Calculated properties

Q: What does PET-OMat-S (machine-learned potential) give for UNiGa5 (P4/mmm) (remark: not the ground state)?
A: The V/N is 17.5 Å³/atom.
Measurements on it find a volume of 17.32 Å³/atom (diffraction).

Task: estimate the r²SCAN result for ZrTiIr (Imma) (-0.5% biaxial strain in the (001) plane).
Answer: V/N 17.4 Å³/atom

Q: What does PET-MAD-S 1.6 (machine-learned potential) give for In3AuAl2Sb6 (Pmm2) (remark: without LO-TO splitting)?
A: The ω_max(Γ) is 302 cm^-1.

Task: estimate the GGA-PBEsol result for V5CdC2 (Immm) (remark: without LO-TO splitting).
Answer: ω_max(Γ) 672 cm^-1